Simulation summary

## CuAg₂AsS₄ [I4̄2m, no. 121]
DFT-HSE06 results
theoretical VBM–CBM gap: 1.3 eV

## lanthanum niobate [P2₁, no. 4]
DD-r2SCANH with spin-orbit coupling results
theoretical VBM–CBM gap: 5.1 eV
observed: LaNbO4 (monoclinic fergusonite, C2/c): band gap 4.35 eV (powder, UV-vis diffuse reflectance)

## Sm-Pd-Au compound SmPd₄Au₄ [I4/mmm, no. 139]
DFT-r2SCAN results
mass density: 14.52 g/cm³
decomposition energy ΔEd (compound minus competing phases): 30 meV atom⁻¹
density of states at the Fermi level: 0.30 per eV per atom

## GeSiB₅(011) slab [C2/m, no. 12]
r2SCAN+rVV10 results
surface energy σ: 2.7 J m⁻²

## RbBiMo2O8 [P-3m1]
an optimally tuned hybrid (PBE-based, with a spin-orbit correction) results
theoretical direct–fundamental bandgap difference (optimally tuned hybrid functional): 0.00 eV

## Ge₄NbN₇ [F4̄3m, no. 216]
DFT-r2SCAN results
mean atomic volume: 13 Å3/atom

## Sn2Ge [Pnna]
DFT-r2SCAN results
mean atomic volume: 33 Å3/atom

## barium lead tin oxide BaPbSn₂O₆ [R3, no. 146]
r2SCAN+rVV10 results
B0: 152 GPa